DFT results

r²SCAN+rVV10 run on triclinic Nb2S9 (space group P-1, #2) finished: first moment of the normalized niobium partial phonon density of states = 238 cm-1, first moment of the normalized sulfur partial phonon density of states = 264 cm-1
r2SCAN meta-GGA run on orthorhombic V5B6 (space group Cmmm, #65) finished: Drude plasma energy = 4.2 eV, rms Fermi velocity √⟨v_F²⟩ = 0.42 ×10⁶ m/s, DOS at EF summed over both spin channels = 0.34 per eV per atom, electron-phonon coupling strength = 0.24, electron–phonon transport coupling constant λtr = 0.25, phonon energy at which the cumulative transport electron-phonon coupling reaches half its total = 39 meV
r²SCAN+rVV10 run on CIPS (CuInP2S6) (space group Cc, #9) (remark: without LO-TO splitting) finished: maximum zone-center phonon frequency (no LO-TO splitting) = 581 cm-1
r2SCAN meta-GGA run on CrTeS (space group F-43m) finished: V/N = 23 Å^3/atom
r2SCAN meta-GGA run on hexagonal Ca3AuIn3Ge2 (space group P-62m, #189) finished: Drude plasma energy = 2.9 eV, rms Fermi velocity √⟨v_F²⟩ = 0.65 ×10⁶ m/s, DOS at EF summed over both spin channels = 0.18 per eV per atom, electron-phonon coupling strength = 0.17, electron–phonon transport coupling constant λtr = 0.17, phonon energy at which the cumulative transport electron-phonon coupling reaches half its total = 13 meV
r2SCAN meta-GGA run on monoclinic Ba5PN5 (space group C2/m, #12) finished: phonon free energy at 50 K = 51 meV atom⁻¹, phonon free energy at 100 K = 47 meV atom⁻¹, phonon free energy at 200 K = 30 meV atom⁻¹, phonon free energy at 298 K = 4 meV atom⁻¹, phonon free energy at 600 K = -115 meV atom⁻¹, phonon free energy at 1000 K = -329 meV atom⁻¹
r2SCAN meta-GGA run on YScOSe2 (space group P4/nmm), at 600 K finished: median vg of heat-carrying phonons along the κ_max direction = 2.2 km s⁻¹, median lifetime of phonons carrying heat along the best-conducting direction = 2.0 ps
r2SCAN meta-GGA run on tetragonal Y5MgAg4 (space group P4/mmm, #123) finished: a-axis plasma energy = 4.3 eV, plasma energy along the c axis = 3.8 eV
HSE06 + spin-orbit coupling run on sodalite-type Mg4P6N12S, positive charge carriers (holes) (remark: The holes are so heavy that they may hop rather than move in bands, which the calculation assumes) finished: Seebeck coefficient at 300 K and a carrier concentration of 1e+18 cm⁻³ = 804 uV/K, Seebeck coefficient at 300 K and a carrier concentration of 1e+19 cm⁻³ = 606 uV/K, Seebeck coefficient at 300 K and a carrier concentration of 1e+20 cm⁻³ = 408 uV/K, Seebeck coefficient at 300 K and a carrier concentration of 1e+21 cm⁻³ = 211 uV/K
r²SCAN+U run on MgCr2O4 (space group Fd-3m), at 600 K finished: phonon thermal conductivity (κph) = 24 W/mK, lattice contribution to thermal conductivity in the isotopically pure limit = 24 W/mK, lattice thermal conductivity at a crystallite size of 100 nm = 13 W/mK, lattice thermal diffusivity αL = 6.6 mm²/s, volumetric specific heat at constant volume = 3.63 MJ/(m³ K), heat-capacity-weighted anharmonic linewidth (% of frequency) = 1.1
r²SCAN and r²SCAN+rVV10 run on tetragonal MgGa2SnAs4 (space group I-42m, #121) finished: ordinary refractive index = 3.304, refractive index for light polarized along the c axis = 3.350
r²SCAN+rVV10 run on trigonal ZrP2O6F2 (space group P-3m1, #164) finished: ω_max = 1306 cm-1, zone-center wavenumber νLO of the highest longitudinal mode = 1291 cm-1, arithmetic mean of the phonon frequencies = 485 cm-1, θD (from mean phonon frequency) = 930 K, largest gap in the phonon spectrum = 286 cm-1, zero-point energy (ZPE) = 90.2 meV atom⁻¹
r2SCAN meta-GGA run on Ca4PtO6 (space group R-3c), at 300 K finished: phonon thermal conductivity (κph) = 3.9 W/mK, lattice contribution to thermal conductivity in the isotopically pure limit = 3.9 W/mK, lattice thermal conductivity at a crystallite size of 100 nm = 3.2 W/mK, lattice thermal diffusivity αL = 1.5 mm²/s, volumetric specific heat at constant volume = 2.63 MJ/(m³ K), heat-capacity-weighted anharmonic linewidth (% of frequency) = 2.3
r2SCAN meta-GGA run on cubic PdAl (space group P213, #198) finished: first moment of the normalized palladium partial phonon density of states = 141 cm-1, first moment of the normalized aluminum partial phonon density of states = 272 cm-1
r2SCAN meta-GGA run on orthorhombic-I HfO2 finished: wavenumber shift per unit pressure of the highest-lying mode = 3.8 cm-1/GPa, mode Grüneisen parameter γ of the highest optical phonon = 1.15, minimum mode Grüneisen parameter for frequencies at or above 50 cm-1 = 0.15, bulk modulus (K) = 240 GPa; vs measured: bulk modulus 220 GPa (at room temperature, by x-ray diffraction under pressure)
r2SCAN meta-GGA run on orthorhombic Ba2ScGaO5 (space group Imma, #74) finished: specific heat at constant volume at 298 K = 0.397 kJ/(kg K)